[r2SCAN+rVV10] tetragonal Rb₃CrO₈ (I4̄2m, tetragonal), substitutional Mn impurity at the Cr site (MnCr), 1 in 4 (remark: doubtful: it includes the strain energy of another functional's geometry): ΔE_sub = 2.09 eV
[PET-MAD-S 1.6 (machine-learned potential)] L11 PtCu (R3̄m, rhombohedral), substitutional Al impurity at the Cu site (AlCu), 1 in 16: ΔE_sub = -1.76 eV
[vdW-DF2] orthorhombic Ba₂AuSn₃ (Fmmm, orthorhombic): density of electronic states g(E) within roughly 0.4 eV on either side of the Fermi level = 0.405 states/eV per atom
[HSE06] orthorhombic Ca₂Rh₄GaSn₃ (C222, orthorhombic), substitutional Pb impurity at the Sn site (PbSn) (4-fold site), 1 in 9: density of electronic states g(E) within roughly 0.4 eV on either side of the Fermi level = 0.384 states/eV per atom
[r2SCAN] orthorhombic WAlO₄ (Cmmm, orthorhombic): V/N = 9.9 Å³ per atom; vs experimental value: WAlO4 (C2/m): volume = 9.78 Å³/atom (diffraction)
[HSE06] BaCaZn, (110) film, about 11 Å thick: density of electronic states g(E) within roughly 0.2 eV on either side of the Fermi level = 0.807 states/eV per atom
[LDA] (112̄0) hexagonal Hf₄GaAsN₂ surface (P6̄m2, hexagonal), 8.2 Å film (remark: doubtful: it includes the strain energy of another functional's geometry): surface energy = 2.24 J m-2
[HISS] rhombohedral potassium sulfhydrate (KHS) (R3m, rhombohedral): theoretical band gap Eg = 4.89 eV
[PBEsol] hexagonal TiFeP (P6̄2m, hexagonal): V/N = 12.0 Å³ per atom
[r2SCAN] (112̄0) hexagonal SrCuP surface (P6̄m2, hexagonal), 18.2 Å film: density of electronic states g(E) within roughly 0.2 eV on either side of the Fermi level = 0.105 states/eV per atom
[HISS] (100) triclinic Ca₂CrN₃ surface (P1̄, triclinic), 14.1 Å film: electron affinity (EA) = 1.16 eV
[r2SCAN] tetragonal KNaLiNiO₂ (I4̄m2, tetragonal) (remark: doubtful: the average over energy may be far from the value at the Fermi level itself, and can even change the other way): density of electronic states g(E) within roughly 0.4 eV on either side of the Fermi level = 0.448 states/eV per atom
[LDA] TiTaN (P3m1), P substituting for N, 1 in 9: density of electronic states g(E) within roughly 0.4 eV on either side of the Fermi level = 0.402 states/eV per atom
[optB88-vdW] rhombohedral Mg₃Rh₃Ge (R3̄m, rhombohedral): density of electronic states g(E) within roughly 0.4 eV on either side of the Fermi level = 0.227 states/eV per atom
[HSE06] KMnCl3 (P-1), Fe substituting for Mn, 1 in 6: theoretical E_gap (HOMO-LUMO) = 3.985 eV, total spin moment ms of the cell = 1 μB, largest atomic spin magnetic moment = 4.470 μB
[r2SCAN] (112̄0) rhombohedral Mg₂Cd₃SeTe₄ surface (R3m, rhombohedral), 6.8 Å film: theoretical band gap Eg = 2.16 eV